DFT results

When VAlGaInAs$_4$ [Pm] (+2.4% strain applied along the [100] axis) is calculated with r2SCAN0, the volume is 24 Å³ per atom.
We ran PET-OMAD-S (machine-learned potential) on ScPb [Cmcm] and found that its volume is 25 Å³ per atom.
We ran MACE-MPA-0 (machine-learned potential) on Al$_4$GaInPd$_4$ [C2/m] (at p = 3 GPa) and found that its volume is 17 Å³ per atom.
When Pt$_4$HfSe$_9$Te [P3m1] (ε$_{biax}$ = +2.4% in the (0001) plane) is calculated with rVV10, the volume is 24 Å³ per atom.
We ran DFT-LDA on zinc-blende magnesium selenide and found that its volume is 25 Å³ per atom.
When GaZn$_3$ScO$_6$ [R3m] is calculated with MACE-MPA-0 (machine-learned potential), the volume is 12 Å³ per atom.
We ran HSE06 hybrid DFT on MoV$_6$ [R$\bar{3}$] and found that its volume is 13 Å³ per atom.
When KInW$_2$O$_8$ (potassium indium double tungstate) [P$\bar{3}$m1] is calculated with r2SCAN meta-GGA, the volume is 18 Å³ per atom. Measurements on KInW2O8 (P-3c1) find a volume of 17.56 Å³/atom (diffraction).